Computed values

We ran rev-vdW-DF2//r2SCAN+rVV10 on the reaction HCOOH → O2CH* + H* (by O-H scission) on a-Al2O3 (7.2 OH/nm²) (1.11 nm² cell) (remark: r2SCAN+rVV10 missed its lab check on barriers; includes a surface proton's move; one patch of a glass that a learned potential made; the slab has a lower form) and found that its barrier height measured from the adsorbed state is 0.18 eV.

When gaseous NbI4 (name: niobium tetraiodide) is calculated with ωB97M-V//ωB97X-D3(BJ) (remark: not checked against measurements), the adiabatic electron affinity (AEA) is 3.21 eV.

When the reaction Hf(OtBu)4 → C16H35HfO4* + H* (by C-H scission; Hf(OtBu)4 = tetrakis(tert-butoxo)hafnium) at a full inhibitor layer of pyridine (bound by pyridine → C5H4N* + ½ H2; 4.7 per nm²), less one molecule per cell, on Cu (111), bare (1.48 nm² cell, gas at 10 Pa) is calculated with transition-state theory on optB88-vdW//r2SCAN+rVV10 (remark: not checked against measurements; with estimated vibrations), the Arrhenius activation energy referenced to the adsorbed state at 250 °C is 1.71 eV, the log10 of the forward rate constant from the adsorbed state (s⁻¹) at 250 °C is -4.9, the log10(k_rev/s⁻¹) at 250 °C is 9.4 and the lg of the reactive collision probability at the surface at 250 °C is -14.7.

When the reaction CH3(g) + H* → CH4(g) (abstraction by a radical) at a surface N adatom on H-covered GaN(0001) surface with (2×2) periodicity and N adatoms (1.05 nm² cell) is calculated with transition-state theory on RPBE//r2SCAN+rVV10 (remark: r2SCAN+rVV10 missed its lab check on barriers; a higher saddle may lie on the way; an electron probably moves on adsorption; the barrier may be largely the molecule's release from another site; the surface has already gained unpaired spins), the log10 of the rate constant in s⁻¹ from the adsorbed state at 700 °C is 9.9 and the log10 of the rate constant in s⁻¹ from the adsorbed state at 900 °C is 10.6.

When the reaction Hacac → acac* + H* (by O-H scission; Hacac = acetylacetone (enol)) on hydroxylated monoclinic ZrO2(-111), with 4.5 bridging OH per nm² (1.33 nm² cell) is calculated with ωB97M-V//r2SCAN+rVV10 (remark: r2SCAN+rVV10 missed its lab check on barriers; a lower path may exist), the barrier height measured from the adsorbed state is 0.14 eV and the saddle-point energy relative to the isolated reactants is -1.20 eV.

When the F-terminated Si dangling bond (Si2O≡Si-F) near the SiO2/Si(001) interface (1.3 Å into the Si from interface 1) is calculated with DFT (r2SCAN) (remark: one site in one model; shallow levels aren't counted; a lower structure may be missing), the stable charge state throughout the Si band gap is 0.00 e.

When a C atom (in C5H4; bonded to H and 2 C, and to Ru of the surface; C-C 1.41 to 1.47 Å, C-surface Ru 2.46 Å; one of 2 alike) of the adsorbed product of the step C5H5* → C5H4* + H* (earlier: Cp is adsorbed alone) on bare Ru(0001) (coverage 0.99 per nm²) is calculated with r2SCAN+rVV10 (remark: the product may have lower forms), the bond length d(C-H) is 1.08 Å and the perpendicular height above the outermost heavy atom of the adsorbate-free substrate is 2.3 Å.

We ran CCSD(T)//ωB97X-D3(BJ) on the gas-phase dissociative electron attachment e⁻ + SbH2(iPr) → SbH(iPr)⁻ + H (remark: not checked against measurements) and found that its minimum energy thermochemically required for the reaction at 0 K is 1.57 eV.

We ran transition-state theory on RPBE//r2SCAN+rVV10 on the reaction H2(g) + Cl* → H* + HCl(g) (exchange with a surface group; the two bonds swap partners) at a surface Si atom on Cl-passivated Si0.5Ge0.5(001)-(2×1) strained to the Si lattice constant (−2.0%) (2.36 nm² cell) (remark: not checked against measurements; one random arrangement of the alloy) and found that its log10 of the rate in s⁻¹ per unoccupied site for gas-phase reactant at 1 Torr crossing the barrier at 400 °C is -13.2, its log10 of the rate in s⁻¹ per unoccupied site for gas-phase reactant at 1 Torr crossing the barrier at 600 °C is -9.2, its log10 of the rate in s⁻¹ per unoccupied site for gas-phase reactant at 1 Torr crossing the barrier at 800 °C is -6.6 and its log10 of the rate in s⁻¹ per unoccupied site for gas-phase reactant at 1 Torr crossing the barrier at 1000 °C is -4.9.

We ran RPBE on an O vacancy near the interface of monoclinic HfO2 with its (001) face on amorphous SiO2 (0.6 Å into the amorphous SiO2 from interface 1, total charge 0, reaction: the O vacancy + H2 → 2 H on its cations) (remark: one path at one site in one model; not checked against measurements) and found that its barrier for the forward reaction is 0.28 eV, its energy of the transition state relative to the final state is 1.76 eV and its reaction energy is -1.48 eV.

We ran PBE0-D3(BJ)//ωB97X-D3(BJ) on the gas-phase dissociative ionization e⁻ + Sb(NMe2)3 → Sb(NMe2)2 + NMe2⁺ + 2 e⁻ (remark: not checked against measurements; a ground state's spin is unsure; the ion is taken intact, though it has a lower isomer) and found that its minimum energy thermochemically required for the reaction at 0 K is 10.89 eV.

When an O atom (bonded to 3 In and 1 Zn at 2.08 to 2.13 Å) in non-crystalline InGaZnO4 (defect-free, quenched sample 6) is calculated with HSE06 on r2SCAN geometries (remark: such values missed their lab check; a learned potential made the glass), the ¹⁷O C_Q is 1.98 MHz.

When O bound to a monovacancy in Ni [Fm-3m, #225] (ferromagnetic, vacancies in equilibrium, under 1 bar of O2, if no compound forms) is calculated with PBEsol on rescaled RPBE geometries (remark: not checked against measurements), the log10 of the oxygen solubility (atoms per host atom) at 100 °C is -14.0, the log10 of the oxygen solubility (atoms per host atom) at 400 °C is -9.3 and the log10 of the oxygen solubility (atoms per host atom) at 800 °C is -7.0.

In the lab, Rh2LaB2C (I4/mmm) shows a = 3.896, c = 10.247 Å (polycrystal, powder X-ray diffraction). We ran DFT (r2SCAN) on Rh2LaB2C [I4/mmm, #139] and found that its cell length a is 3.885 Å and its cell length c is 10.308 Å.

We ran RPBE on Bi solute occupying a host-atom site in the Σ5 (210)/[001] symmetric tilt GB of fcc Al (one Bi atom per 0.18 nm² of boundary, pulled along its normal at 0 K with the lateral lattice held, 32-site bicrystal 4.0 Å across at its narrowest with boundaries 15 Å apart, strain counted from the clean bicrystal's length, tension positive) and found that its normal stress σn (ε = 15.75%) is 3.8 GPa.

We ran HSE06-D3(BJ)//r2SCAN+rVV10 on the reaction O-[C3H9Si]* + MoO2Cl2 → O-MoOCl2(O[C3H9Si])* at a full inhibitor layer of (dimethylamino)trimethylsilane (bound by SiMe3(NMe2) + H* → SiC3H9* + C2H7N; 2.5 per nm²) on α-cristobalite SiO2(101) slab terminated by single silanols at a coverage of 4.9 nm⁻² (1.63 nm² cell) (remark: not checked against measurements) and found that its saddle-point energy relative to the isolated reactants is 1.43 eV, its barrier height measured from the adsorbed state is 1.97 eV and its E(adsorbed products) − E(separated reactants) is -0.57 eV.